Calculated properties

According to BEEF-vdW, HfWS4 (space group C2/m) (constrained to the HfTiS4 lattice) has a calculated band gap of 0.00 eV.

According to r2SCAN+D3(BJ), C4H12Ag2N4O8Pt (space group P21/c) (0.5 GPa) has a volume of 9.7 Å³/atom. Experimentally, C4H12Ag2N4O8Pt (P21/c) at ambient pressure has a volume of 10.39 Å³/atom (120 K, diffraction).

According to HISS, Ag2CuAl2 (space group I4/mmm) has a density of states within about 0.2 eV of the Fermi level of 0.275 states/eV per atom.

At the LDA+SOC level, TaPd (space group P4/nmm) shows a density of states within about 0.2 eV of the Fermi level of 0.602 states/eV per atom and a mean Fermi velocity of 4.190 10⁵ m/s.

At the PET-OMAD-S (machine-learned potential) level, Na2SiAsP (space group Ima2) shows a bulk modulus of 30 GPa.

At the PBEsol level, K2CdSnI6 (space group R3) shows a mean electron effective mass of 0.36 m_e.

At the r2SCAN level, SnTiF6 (space group Fm-3m) (remark: doubtful) shows a mean electron effective mass of 5.15 m_e.

According to PBEsol, MgBeSi2P4 (space group I-4) has a volume of 18.6 Å³/atom.

According to GW (G₀W₀@r2SCAN), a sheet of WMoS3Se (uniaxial ΔL/L_0 = +2% along the in-plane direction orthogonal to a shortest lattice vector) has a calculated smallest direct gap of 2.525 eV.

At the HSE06 level, HfAgZn2 (space group Fm-3m) shows a calculated band gap of 0.00 eV.

According to r2SCAN, SrZn5Bi4 (space group P-3m1) has a density of states within about 0.2 eV of the Fermi level of 0.227 states/eV per atom.

According to r2SCAN+rVV10, NbSTe (space group Cm) (1.5 GPa) has a volume of 22.9 Å³/atom.

According to SevenNet-l3i5 (machine-learned potential), Cd6Co (space group R-3) has a bulk modulus of 62 GPa.

At the r2SCAN+SOC level, NbAl2 (space group P6422) (constrained to the WAl2 lattice) shows a calculated band gap of 0.00 eV.

According to r2SCAN+D3(BJ), silicon(IV) selenide (SiSe2) (space group P-3m1) (biaxially strained by +0.75% in the (0001) plane) has a volume of 21.7 Å³/atom. Experimentally, unstrained SiSe2 (Ibam) has a volume of 28.25 Å³/atom (diffraction).

According to SevenNet-l3i5 (machine-learned potential), PbCdSe2 (space group P3m1) (remark: without LO-TO splitting) has a highest zone-center phonon frequency of 168 cm-1.

At the PET-OMAD-S (machine-learned potential) level, CuCdHgGaTe4 (space group I-4) shows a bulk modulus of 47 GPa.

At the HSE06+D3(BJ) level, Ga2STe2 (space group C2/m) ([001], [010] shear strain component = +1.2%) shows a calculated band gap of 1.60 eV.

According to PBEsol, HfZr4In (space group P4/mmm) has a volume of 22.0 Å³/atom.

According to LAK, C10H8N6 (space group P21) (0.5 GPa) (remark: doubtful) has a mean electron effective mass of 3.72 m_e.

At the MACE-MPA-0 (machine-learned potential) level, MgPb3SnS5 (space group R3m) shows a volume of 24.8 Å³/atom.

According to PBEsol+DMFT, BaPdO3 (space group P63/mmc) has a calculated band gap of 2.65 eV.

At the HSE06 level, Ga2Al4P3Sb3 (space group P-4m2) shows a volume of 24.5 Å³/atom.

At the HSE06+D3 level, yttrium oxide bromide (YOBr) (space group P4/nmm) shows a calculated smallest direct gap of 5.823 eV and a hole mass (harmonic mean over directions) of 0.928 m_e.